Computed values

formula; symmetry; method; volume [Å³ per atom]; measured
La2Te4O11; C2/c; r2SCAN; 16; volume = 15.78 Å³/atom (diffraction)